DFT results

cubic KLuRuH6 (space group F-43m) | r2SCAN+D3(BJ)-ATM (remark: without LO-TO splitting) | highest zone-center phonon 1844 cm-1
Cu3AsSe4 (space group I-42m), +1.6% uniaxial strain along [001], other dimensions held | r²SCAN (remark: without LO-TO splitting) | highest zone-center phonon 221 cm-1
tetragonal WNi3In2 (space group P4/mmm) | GGA-PBEsol (remark: without LO-TO splitting) | highest zone-center phonon 220 cm-1
hexagonal TiNbGaC (space group P-6m2) | GGA-PBEsol (remark: without LO-TO splitting) | highest zone-center phonon 659 cm-1
orthorhombic ordered Ta0.5Nb0.5N (space group Cmc2_1) | GGA-PBEsol (remark: without LO-TO splitting) | highest zone-center phonon 583 cm-1
tetragonal Ba2Zn2AsSbF2 (space group P4mm), under uniaxial strain of -1.5% in the [100] direction, other dimensions fixed | PET-MAD-S 1.6 (machine-learned potential) (remark: without LO-TO splitting) | highest zone-center phonon 261 cm-1
hexagonal Fe3Pb (space group P6_3/mmc) | GGA-PBEsol (remark: without LO-TO splitting) | highest zone-center phonon 254 cm-1
vacancy-ordered double perovskite Cs2PtBr6 (space group Fm-3m) | r²SCAN (remark: without LO-TO splitting) | highest zone-center phonon 225 cm-1
trigonal TiWVC3 (space group P3m1) | PET-OMAD-S (machine-learned potential) (remark: without LO-TO splitting) | highest zone-center phonon 685 cm-1
tetragonal ScMnAsO (space group P4/nmm) | r²SCAN (remark: without LO-TO splitting) | highest zone-center phonon 514 cm-1
monoclinic CdPb3Se2STe (space group Cm), using the CdHg3Se2STe cell parameters | PET-OMAD-S (machine-learned potential) (remark: without LO-TO splitting) | highest zone-center phonon 243 cm-1
tetragonal BSi2As (space group I-42d) | r²SCAN (remark: without LO-TO splitting) | highest zone-center phonon 756 cm-1
NaBa4AgC2O10 (space group I-42m), at 12 GPa | GGA-PBEsol (remark: without LO-TO splitting) | highest zone-center phonon 1497 cm-1
orthorhombic ScGaAlN3 (space group Imm2), uniaxial strain ε = -0.75% along [010] | r²SCAN (remark: without LO-TO splitting) | highest zone-center phonon 650 cm-1
cubic MgInBi (space group F-43m) | PET-OMat-S (machine-learned potential) (remark: without LO-TO splitting) | highest zone-center phonon 189 cm-1
trigonal MgCdHg4Te6 (space group P3m1), biaxially strained by +1.5% in the (0001) plane | PET-OMat-S (machine-learned potential) (remark: without LO-TO splitting) | highest zone-center phonon 242 cm-1
ZnIn2Te4 (space group P-42m) | GGA-PBEsol (remark: without LO-TO splitting) | highest zone-center phonon 179 cm-1 [lab value: ZnIn2Te4 (I-4): highest zone-centre phonon = 171 cm⁻¹ (far-infrared reflectivity)]
orthorhombic ordered Cd0.25Hg0.75S0.5Te0.5 (space group Amm2) | GGA-PBEsol (remark: without LO-TO splitting) | highest zone-center phonon 246 cm-1
Hf2TaSe4Te2 (space group P3m1), +1% uniaxial strain along [1-100], other dimensions held | r2SCAN+D3(BJ) (remark: without LO-TO splitting) | highest zone-center phonon 230 cm-1
Pb3HgSnS5 (space group R3m) | PET-OMat-S (machine-learned potential) (remark: without LO-TO splitting) | highest zone-center phonon 229 cm-1
trigonal sulfur (space group P3_221) | PET-OMat-S+D3(BJ) (machine-learned potential) (remark: doubtful: it relaxed to a cell whose proportions differ from the given one's by over 8%; without LO-TO splitting) | highest zone-center phonon 493 cm-1 [lab value: S (orthorhombic S8, Fddd): highest zone-centre phonon = 470 cm⁻¹ (powder, Raman)]
orthorhombic Ba2Sb2O7 (space group Imma) | HSE (remark: without LO-TO splitting) | highest zone-center phonon 753 cm-1
cubic La2ZnGe (space group Fm-3m) | HISS+SOC (remark: without LO-TO splitting) | highest zone-center phonon 141 cm-1
cubic CoIr7 (space group Fm-3m) | PET-OMat-S (machine-learned potential) (remark: without LO-TO splitting) | highest zone-center phonon 204 cm-1